formula & symmetry & system & method & remark & ΔE$_{f}$ [eV/atom] & observed \\
\hline
monoclinic NbMoSe$_{4}$ & Cm, no. 8 & - & PBE+D3(BJ) & - & -0.76 & - \\
Bi4Sb4S6Te5Se & Pm & - & r2SCAN+rVV10 & doubtful: it includes the strain energy of another functional's geometry & -0.33 & - \\
hexagonal CsTiBr$_{3}$ & P6$_{3}$/mmc, no. 194 & - & PET-OMat-S (machine-learned potential) & - & -1.54 & - \\
trigonal GaAlNP & P3m1, no. 156 & - & LDA & doubtful: it includes the strain energy of another functional's geometry & -0.64 & - \\
AgInI4 & P2/m & sheet, 1 layer & GGA-PBE & doubtful: it includes the strain energy of another functional's geometry & -0.53 & - \\
C49 TiSi$_{2}$ & Cmcm, no. 63 & - & rev-vdW-DF2 & doubtful: it includes the strain energy of another functional's geometry & -0.55 & TiSi2 (Fddd): formation enthalpy = -170.9 kJ/mol (powder, high-temperature calorimetry) \\
Ag2CdHgAs2S6 & P1 & - & r2SCAN+D3(BJ) & doubtful: it includes the strain energy of another functional's geometry & -0.34 & - \\
SnGeSiN4 & Pm & - & vdW-DF-cx & doubtful: it includes the strain energy of another functional's geometry & -0.32 & - \\
BVS4 & I-4 & - & GGA-PBE & doubtful: it includes the strain energy of another functional's geometry & -0.41 & - \\
monoclinic Li$_{3}$AlGa$_{2}$O$_{6}$ & C2/m, no. 12 & - & GGA-PBEsol & - & -2.15 & - \\
hexagonal CsVBr$_{3}$ & P6$_{3}$/mmc, no. 194 & - & GGA-PBEsol & not the ground state & -1.37 & - \\
RuFe2 & Fmmm & - & GGA-PBE & - & 0.17 & - \\